Computed values

orthorhombic Ge2 Mo1 Si4 Ta2 (C222, No. 21) was studied in DFT-PBEsol, where its volume equals 14.5 Å^3/atom. tetragonal C4 Mo1 Zr3 (I4/mmm, No. 139) was studied in PET-OMAD-S (machine-learned potential), where its volume equals 11.9 Å^3/atom. Within HSE06+D3, monoclinic C₁₄H₁₈Ag₂Cl₄N₂ (C2/m, No. 12) (+1.5% isotropic strain within the (001) plane) is found to have a volume of 11.8 Å^3/atom. tetragonal Co3 Fe1 Mn4 (P4/mmm, No. 123) was studied in PET-OMat-S (machine-learned potential), where its volume equals 11.4 Å^3/atom. VIrSe4 (C2/m) was studied in rev-vdW-DF2, where its volume equals 20.2 Å^3/atom. Within PET-MAD-S 1.6 (machine-learned potential), monoclinic ordered Y₂Si₂.₅Ge₀.₅ (C2/m, No. 12) is found to have a volume of 20.5 Å^3/atom. Within DFT-r2SCAN, tetragonal Ga1 Ni3 (I4/mmm, No. 139) (under uniaxial strain of +0.75% in the [110] direction) is found to have a volume of 11.1 Å^3/atom. Within DFT-PBEsol, WIr2Co (Ama2) is found to have a volume of 13.4 Å^3/atom. orthorhombic Pb1 Si1 Y2 (Amm2, No. 38) was studied in DFT-PBEsol, where its volume equals 24.5 Å^3/atom. Within DFT-PBEsol, La5Sb4As (Immm) is found to have a volume of 32.5 Å^3/atom. orthorhombic Cd3 Hg2 Se4 Te1 (Imm2, No. 44) was studied in DFT-r2SCAN, where its volume equals 30.3 Å^3/atom. Within DFT-r2SCAN, rhombohedral In1 La1 S2 (R3̄m, No. 166) is found to have a volume of 29.0 Å^3/atom. trigonal C3 Nb1 Ta3 W2 (P3m1, No. 156) was studied in DFT-r2SCAN, where its volume equals 13.4 Å^3/atom. Within PET-MAD-S 1.6+D3(BJ) (machine-learned potential), monoclinic Cl8 Sn1 Sr2 (C2/m, No. 12) is found to have a volume of 27.8 Å^3/atom. Al4BSb5 (I-4m2) was studied in PET-OMAD-S (machine-learned potential), where its volume equals 26.6 Å^3/atom. Ba4PbBr10 (I4/m) was studied in AM05, where its volume equals 35.9 Å^3/atom. triclinic S7 Sb2 (P1̄, No. 2) was studied in PET-OMAD-S+D3(BJ) (machine-learned potential), where its volume equals 22.6 Å^3/atom. marcasite-type NiSe₂ (Pnnm, No. 58) was studied in DFT-PBEsol, where its volume equals 17.2 Å^3/atom. In experiments on NiSe2 (Pa-3), the volume is 17.67 Å³/atom (diffraction). tetragonal ordered SnSe₀.₅Te₀.₅ (P4/mmm, No. 123) was studied in DFT-r2SCAN, where its volume equals 29.9 Å^3/atom. Within DFT-PBEsol, RbMnVF6 (P312) is found to have a volume of 17.2 Å^3/atom. Within DFT-r2SCAN, Ti8V3CrIr4 (Pm-3m) is found to have a volume of 14.9 Å^3/atom. Within non-SCC DFTB (tight binding), hexagonal O2 Si1 (P6₃22, No. 182) (under uniaxial strain of -1.6% in the [0001] direction) is found to have a volume of 14.7 Å^3/atom. Measurements on unstrained O2 Si1 (P3221) find a volume of 12.56 Å³/atom (diffraction). Within SevenNet-l3i5 (machine-learned potential), rhombohedral Mn2 O3 (R3̄, No. 148) (-3% isotropic strain within the (0001) plane) (remark: doubtful) is found to have a volume of 10.2 Å^3/atom. As measured, unstrained Mn2 O3 (R-3) has a volume of 9.87 Å³/atom (diffraction). Within PET-OMat-S (machine-learned potential), orthorhombic In2 Se1 (Fmm2, No. 42) (external pressure of 6 GPa) is found to have a volume of 23.3 Å^3/atom. Within PET-OMat-S (machine-learned potential), Fe3O4 (Cmcm) (remark: not the ground state) is found to have a volume of 10.3 Å^3/atom. In experiments on Fe3O4 (Fd-3m), the volume is 10.56 Å³/atom (diffraction). Within DFT-r2SCAN, monoclinic In1 N8 Sc1 Y6 (P2/m, No. 10) is found to have a volume of 14.0 Å^3/atom. Within PET-OMat-S (machine-learned potential), tetragonal Ga2 Pb1 (I4/mmm, No. 139) is found to have a volume of 23.7 Å^3/atom. FePdNi3 (Cmcm) was studied in DFT-PBEsol, where its volume equals 11.5 Å^3/atom. trigonal Cd1 S1 Se5 Zn5 (P3m1, No. 156) (under uniaxial strain of -0.8% in the [112̄0] direction) was studied in DFT-r2SCAN, where its volume equals 23.1 Å^3/atom. rhombohedral N8 Sc3 Ti5 (R3̄m, No. 166) (under uniaxial strain of +1% in the [11̄00] direction) was studied in DFT-PBEsol, where its volume equals 10.0 Å^3/atom. tetragonal Si (P4₂/mnm, No. 136) was studied in DFT-PBEsol, where its volume equals 23.0 Å^3/atom. In the lab, Si (Fd-3m) shows a volume of 20.02 Å³/atom (300 K, diffraction). Within DFT-r2SCAN, monoclinic Bi2 Cl1 S4 Y1 (C2/m, No. 12) (external pressure of 1 GPa) is found to have a volume of 24.2 Å^3/atom.